DFT results

## Cd₂Se₂SnTe (space group P3m1, #156), (112̄0)-oriented surface, film thickness 6.3 Å
GGA-PBEsol results
theoretical band gap: 0.00 eV

## AsP (space group C2), sheet, 2 layers
r2SCAN+D3(BJ) results
theoretical band gap: 0.43 eV
experiment: bulk P0.5As0.5 (alloy, Cmce): band gap = 0.26 eV (absorption edge from polarised infrared reflection)

## CrFeTe₂ (space group P3̄m1, #164)
GGA-PBE results
theoretical band gap: 0.00 eV

## MoSTe (space group P3̄m1, #164), free-standing 2D crystal, 4L
GGA-PBEsol results
remark: doubtful: the gap is so narrow that the bands may be crossed or inverted
theoretical band gap: 0.04 eV

## O₃ScY (space group P2₁/m, #11), (010)-oriented surface, film thickness 3.7 Å
r²SCAN results
theoretical band gap: 4.06 eV
experiment: O3ScY (phase not stated): band gap = 5.8 eV (film, co-sputtered on Ge)

## Ta2O5 (space group Cmmm), (010) surface, 13.1 Å film
LAK results
theoretical band gap: 1.58 eV
experiment: Ta2O5 (phase not stated): band gap = 4.0 eV (n-type)

## Ag₃Li (space group I4/mmm, #139), (100)-oriented surface, film thickness 3.9 Å
PBE+D4 results
theoretical band gap: 0.00 eV

## Al₂As₃Ga₂Sb (space group Cmm2, #35)
GW (G0W0 from PBE) results
theoretical band gap: 1.02 eV